cubic Co1 Ge1 Mn1 Ni1 (F-43m, cubic) by SevenNet-l3i5 (machine-learned potential) -> V/N 12 Å3/atom
Hg3SeTe2 (P3m1), -3.6% uniaxial strain along [0001] by r2SCAN+rVV10 -> V/N 33 Å3/atom
NaHSO4 (P21/c), +3.6% shear strain between [100] and [010] by r²SCAN -> calculated smallest direct gap 6.544 eV
monoclinic Ga6 N8 Sc1 Y1 (C2/m, monoclinic) by r²SCAN -> formation energy -0.6 eV atom⁻¹
rhombohedral Hf1 Ni2 O6 Ti1 (R3, rhombohedral), +1.6% (0001) biaxial strain by mBJ -> largest local magnetic moment (spin contribution) 1.802 μ_B
trigonal La2 Sc1 Tl9 (P-3m1, trigonal), keeping the La₂ScIn₉ lattice by LDA -> DOS near EF (about ±0.4 eV) 0.485 states/eV per atom
NaCl-type tin telluride by rSCAN (remark: doubtful: the gap is so narrow that the bands may be crossed or inverted) -> calculated energy gap 0.1 eV; vs lab value: band gap 0.3 eV (rock-salt, 0 K, direct)
monoclinic Br3 Cl3 Cs2 Pb2 (Cm, monoclinic), +0.8% (100) biaxial strain by GGA-PBEsol -> harmonic average of the effective mass of holes over crystal directions 0.210 mₑ
tetragonal Pb1 S1 Se1 Zn1 (P4/mmm, tetragonal), keeping the PbCdSSe lattice by LDA -> DOS near EF (about ±0.2 eV) 0.228 states/eV per atom, average vF 6.621 10⁵ m/s
calcite-type vanadium borate, -0.5% (0001) biaxial strain by SCAN -> calculated energy gap 0.5 eV
β-cesium lead iodide, -1.5% (001) biaxial strain by vdW-DF2 -> energy difference ΔE with respect to the unstrained lattice 2.581 meV atom⁻¹, average in-plane stress (tensile positive) -0.558 GPa
rutile vanadium dioxide (P4₂/mnm, tetragonal) by GGA-PBEsol -> V/N 10 Å3/atom; vs lab value: volume 9.77 Å³/atom (diffraction)